First-principles data

Formula & Space group & System & Theory & Remark & Result & experiment \\
\hline
cubic BaSiF6 & Fm-3m & under biaxial strain of +1.5% in the (001) plane & DFT-HSE06 & - & calculated smallest direct gap 8.910 eV & - \\
rhombohedral Sr2FeCuO6 & R-3 & in the Sr2FeAuO6 lattice & r2SCAN+SOC & - & net magnetic moment 0.50 μB per atom & - \\
triclinic CF5NS2 & P-1 & 2 GPa & r2SCAN+D3(BJ) & - & volume 13.1 Å³ per atom & CF5NS2 (P-1) at ambient pressure: volume = 15.72 Å³/atom (diffraction) \\
monoclinic Nb3W2Mo & P2/m & +2.25% uniaxial strain parallel to [001] & r2SCAN+SOC & - & density of states within about 0.2 eV of the Fermi level 0.634 states/eV per atom & - \\
rhombohedral GdGa3O6 & R3 & - & DFT-PBEsol & - & mean electron effective mass 0.27 electron masses & - \\
tetragonal Y2HfO3 & I4/mmm & - & DFT-PBEsol & - & elastic constant C33 317.6 GPa; elastic constant C44 27.43 GPa; Drude plasma energy (mean over directions) 7.268 eV; Drude plasma energy (in the basal plane) 7.841 eV; Drude plasma energy (along c) 5.958 eV; resistivity times mean free path, ρλ (mean over directions) 7.604 10⁻¹⁶ Ω m² & - \\
tetragonal TiAu4 & I4/m & under biaxial strain of +2.4% in the (110) plane & mBEEF & - & energy relative to the unstrained cell 10.86 meV/atom; mean in-plane stress, positive in tension 4.167 GPa & - \\
tetragonal Cs3Ag2Cl2Br3 & I4/mmm & - & DFT-HSE06 & - & hole mass (harmonic mean over directions) 1.277 m_e & - \\
tetragonal ZrTi2Al4 & I4/mmm & - & r2SCAN+rVV10 & - & volume 17.1 Å³ per atom & - \\
rhombohedral V3Mo2 & R-3m & -2.25% strain along the [0001] axis, no transverse cell relaxation & DFT-HSE06 & without LO-TO splitting & highest zone-center phonon frequency 295 cm⁻¹ & - \\
tetragonal HfNb2Al & P4/mmm & - & PET-OMAD-S (machine-learned potential) & - & elastic constant C44 57.04 GPa; Poisson's ratio (Hill average) 0.318 & - \\
trigonal KCdTlCl6 & P312 & - & rev-vdW-DF2 & doubtful & hole mass (harmonic mean over directions) 3.197 m_e & - \\
WMnAl & I4mm & on the lattice of CrMnAl & DFT-HSE06 & without LO-TO splitting & highest zone-center phonon frequency 459 cm⁻¹ & - \\
monoclinic MgVPO2F8 & Cm & - & PET-OMat-S+D3(BJ) (machine-learned potential) & doubtful: the cell is unstable against strain in DFT & bulk modulus 23 GPa & - \\
monoclinic MgHg3S2Te2 & Pm & under biaxial strain of +0.8% in the (001) plane & DFT-PBEsol & - & energy relative to the unstrained cell 0.703 meV/atom; mean in-plane stress, positive in tension 0.483 GPa & - \\
trigonal Li2TiF6 & P-31m & - & evGW@r2SCAN & - & calculated band gap 11.26 eV & - \\
triclinic TlTeS & P1 & - & MACE-MPA-0 (machine-learned potential) & - & shear modulus (Hill average) 6.19 GPa; Young's modulus (Hill average) 16.18 GPa; Poisson's ratio (Hill average) 0.308; longitudinal speed of sound in a polycrystal 1.920 km/s; transverse speed of sound in a polycrystal 1.012 km/s; elastic Debye temperature 104.6 K & - \\
orthorhombic V4N & Cmmm & - & DFT-PBEsol & doubtful: it relaxed to a cell whose proportions differ from the given one's by over 8% & formation energy -0.64 eV per atom & - \\
monoclinic SnPtS2TeSe & C2/m & -1.2% uniaxial strain parallel to [010] & rVV10 & - & calculated band gap 0.15 eV & - \\
cubic Sc3MgO & Pm-3m & - & r2SCAN+rVV10 & - & volume 17.8 Å³ per atom & - \\
trigonal BaSrSi8O18 & P312 & - & DFT-HSE06 & - & calculated band gap 6.25 eV & - \\
monoclinic ordered CdS0.75Te0.25 & Cm & - & PBEsol+D3(BJ) & - & hole mass (harmonic mean over directions) 0.233 m_e & - \\
rhombohedral ordered Ga0.2Al0.8P & R3m & - & DFT-PBEsol & - & hole mass (harmonic mean over directions) 0.316 m_e; shear modulus (Hill average) 46.97 GPa; Young's modulus (Hill average) 119.3 GPa; elastic constant C11 158.2 GPa; elastic constant C12 55.48 GPa & - \\
tetragonal MoCu6Al & P4/mmm & in the MoNi6Al lattice & DFT-HSE06 & - & density of states within about 0.2 eV of the Fermi level 0.402 states/eV per atom & - \\
tetragonal BaMgAl & I4/mmm & - & DFT (LDA) & - & density of states within about 0.2 eV of the Fermi level 0.729 states/eV per atom & - \\
tetragonal HfAu & P4/nmm & - & DFT-HSE06 & - & density of states within about 0.2 eV of the Fermi level 0.400 states/eV per atom; mean Fermi velocity 5.982 10⁵ m/s & - \\
tetragonal Sr4GeSe5 & I4 & in the Ca4GeSe5 lattice & PET-OMAD-S (machine-learned potential) & - & lowest optical phonon at the zone centre (negative if imaginary) 60.56 cm⁻¹ & - \\
In3Ga5Se5S3 & P3m1 & at 2 GPa & r2SCAN+D3(BJ) & - & volume 23.8 Å³ per atom & - \\
monoclinic ZnCdAs2O7 & Cc & - & DFT-HSE06 & doubtful: the cell and its end members may not have kept one structure & energy of mixing from Zn2As2O7 and Cd2As2O7 in the C2/c structure 12.12 meV/atom & - \\
cubic CmPt2 & Fd-3m & - & DFT-PBEsol & - & volume 18.5 Å³ per atom & - \\
rhombohedral InAlS3 & R32 & - & DFT-r2SCAN & - & formation energy -0.97 eV per atom & - \\
triclinic W2SeS2Te & P1 & - & r2SCAN+D3(BJ) & - & formation energy -0.65 eV per atom & - \\